Q: What does PET-MAD-S 1.6 (machine-learned potential) give for Y in Im-3m (at 6 GPa)?
A: The volume per atom is 29.0 Å3/atom.
Measurements on Y (P63/mmc) at ambient pressure find a volume of 33.79 Å³/atom (diffraction).

Q: What does GFN1-xTB (tight binding) give for AlB₃N₂As₂ in R3m?
A: The volume per atom is 11.1 Å3/atom.

Q: What does MACE-MPA-0 (machine-learned potential) give for Pb4S2SeTe in R3m (-1% biaxial strain in the (0001) plane)?
A: The energy relative to the unstrained structure is 1.123 meV atom⁻¹ and the average in-plane stress (tensile positive) is -0.602 GPa.

Task: estimate the GW (G₀W₀@PBE) result for Ge₅STe₄ in Cm (ε_biax = +2.4% in the (001) plane).
Answer: computed direct gap Eg,dir 0.923 eV

Task: estimate the Tersoff (force field) result for GeSi₇ in R3m (ε_biax = -4.5% in the (0001) plane).
Answer: volume per atom 19.1 Å3/atom

Task: estimate the GGA-PBEsol result for InWO3 in Pm-3m (+0.75% uniaxial strain along [001]).
Answer: volume per atom 12.5 Å3/atom

Task: estimate the MACE-MPA-0 (machine-learned potential) result for AgGaOTe in R3m (under 4 GPa).
Answer: volume per atom 17.7 Å3/atom

Task: estimate the PET-OMat-S (machine-learned potential) result for InGaAl2N4 in P-42m.
Answer: ΔEf -0.79 eV/atom

Q: What does PBE0 give for Nd₂AlGaO₆ in R3̄ (under 15 GPa)?
A: The largest atomic spin magnetic moment is 2.833 μB.

Task: estimate the DFT-LDA result for WMoS₃Se in P3m1.
Answer: computed direct gap Eg,dir 1.603 eV

Task: estimate the PET-OMat-S (machine-learned potential) result for CuTiS2 in P-3m1.
Answer: volume per atom 15.4 Å3/atom

Task: estimate the LDA (VWN) result for YGaN2 in P3m1 (-1.2% biaxial strain in the (0001) plane) (remark: doubtful: it includes the strain energy of another functional's geometry).
Answer: energy relative to the unstrained structure -1.565 meV atom⁻¹

Task: estimate the GGA-PBEsol result for CsRbSnI₆ in F4̄3m.
Answer: lattice parameter a 11.51 Å, mass density 4.783 g cm⁻³ and average nearest-neighbor distance 3.136 Å

Task: estimate the GGA-PBE result for B2NAs in R3m.
Answer: density of states within about 0.2 eV of the Fermi energy 0.049 states/eV per atom

Task: estimate the WC result for LaNiO₃ in Pm3̄m (remark: doubtful: it includes the strain energy of another functional's geometry).
Answer: ΔEf -2.24 eV/atom

Task: estimate the GGA-PBE result for matlockite-type SrFCl (ε_biax = +1.2% in the (001) plane).
Answer: volume per atom 20.8 Å3/atom
Experimentally, unstrained SrFCl (P4/nmm) has a volume of 19.74 Å³/atom (diffraction).

Task: estimate the GGA-PBEsol result for T1-phase NaNbO₃ in Cmcm (ε_biax = -4.5% in the (001) plane).
Answer: longest center-to-vertex distance in the Nb coordination polyhedron 2.006 Å and strain perpendicular to the (001) plane 2.252 %

Q: What does r²SCAN give for Sn₉Ge₃O₁₆ in C222?
A: The ΔEf is -1.54 eV/atom.

Q: What does PBE0@PBE give for a 2D sheet of HfSn₂S₅Se (both in-plane lattice constants changed by +1.2%)?
A: The E_vac − E_CBM is 4.98 eV.

Q: What does GGA-PBE give for WRuO₄ in Cmmm (ε_biax = -2.4% in the (001) plane)?
A: The longest center-to-vertex distance in the Ru coordination polyhedron is 2.028 Å and the strain perpendicular to the (001) plane is 3.315 %.

Q: What does GGA-PBE give for Ti₂NbN₃ in C2/m (C2/m chemical order, 44% hetero-pairs)?
A: The ΔEf is -1.47 eV/atom.

Q: What does BLYP give for a 2D sheet of MoReTe₄?
A: The WF is 4.11 eV.

Task: estimate the r²SCAN+D3(BJ) result for MoNbS₄ in P6̄m2.
Answer: K0 58 GPa

Task: estimate the GGA-PBEsol result for wurtzite GaN in P6₃mc (biaxially strained by +3% in the (0001) plane, cell otherwise fixed).
Answer: direction-averaged hole mass mh (harmonic mean) 0.293 m₀, energy relative to the unstrained structure 28.97 meV atom⁻¹ and average in-plane stress (tensile positive) 12.73 GPa
When unstrained GaN (P63mc) is measured, the hole mass is 0.6 m_e (density-of-states).

Task: estimate the DFT-LDA result for Cs₂TlBiF₆ in Fm3̄m.
Answer: volume per atom 21.6 Å3/atom
In experiments on it, the volume is 23.01 Å³/atom (diffraction).

Task: estimate the GGA-PBEsol result for Hf2Sn2S7Se in Cm (+1% uniaxial strain along [001]).
Answer: energy relative to the unstrained structure 0.386 meV atom⁻¹ and uniaxial stress (tension positive) 0.609 GPa

Q: What does GGA-PBEsol give for Hf₅AlSiC₃ in R3m?
A: The lattice parameter a is 3.254 Å, the unit-cell edge length c is 49.21 Å, the mass density is 10.86 g cm⁻³ and the average nearest-neighbor distance is 2.374 Å.

Q: What does RPBE give for Cs₂AgMnF₆ in Fm3̄m?
A: The computed band gap is 0.00 eV.

Q: What does HSE03 give for In4GaAlAs6 in P3m1?
A: The computed direct gap Eg,dir is 0.411 eV.

Q: What does PET-OMat-S (machine-learned potential) give for Ge3Si5 in Cm (+0.75% uniaxial strain along [100])?
A: The volume per atom is 21.6 Å3/atom.

Q: What does TPSS give for TiMoN2 in P-6m2?
A: The density of states within about 0.2 eV of the Fermi energy is 0.310 states/eV per atom and the average Fermi velocity is 2.185 10⁵ m/s.

Q: What does r²SCAN give for Li₂Sr₆SbAsO₁₂ in R3̄ (biaxially strained by +1.6% in the (112̄0) plane, cell otherwise fixed)?
A: The computed direct gap Eg,dir is 3.889 eV.